Sr2PbAl3Ge3H3 in R3, No. 146 was studied in GGA-PBEsol, where its Debye temperature derived from elastic moduli equals 334.6 K.

Zn_Si (next to 6 Si, 5 Ti and 1 W) in WTi3Si2Ge2 in Pm, No. 6 (1 in 8) was studied in rev-vdW-DF2, where its electronic DOS in a window of about ±0.4 eV centered on the Fermi energy equals 0.666 states/eV per atom.

A 2D form of GeSb2Se2Te2 in R3m, No. 160 (2 layers) was studied in LDA (remark: doubtful), where its E_vac − E_F equals 6.07 eV.

The (100) surface of titania (anatase) (3.8 Å film) was studied in GGA-PBE, where its theoretical bandgap equals 2.64 eV. Experimentally, bulk TiO2 (anatase, I41/amd) has a band gap of 3.14 eV (powder, single-beam photoacoustic spectroscopy).

The (110) surface of HfTi3N4 in P4/mmm (6.5 Å film) was studied in GGA-PBE, where its electronic DOS in a window of about ±0.2 eV centered on the Fermi energy equals 0.386 states/eV per atom.

the ordered Ga0.5Al0.5Sb(11-20) surface in R3m, No. 160 (6.5 Å film) was studied in LDA, where its average distance from each atom to its closest neighbor equals 2.634 angstrom, its slab thickness d between the centres of the outermost atoms equals 4.869 angstrom and its minimum distance between any two atoms equals 2.615 angstrom.

Neutral Pb_Se in ordered PbS0.5Se0.5 in R-3m, No. 166 (28-atom cell, from the pure elements) was studied in GGA-PBEsol, where its defect formation energy equals 2.84 eV.

Within HSE06@PBE, SnOS in P213 is found to have a theoretical E_g (direct) of 1.178 eV.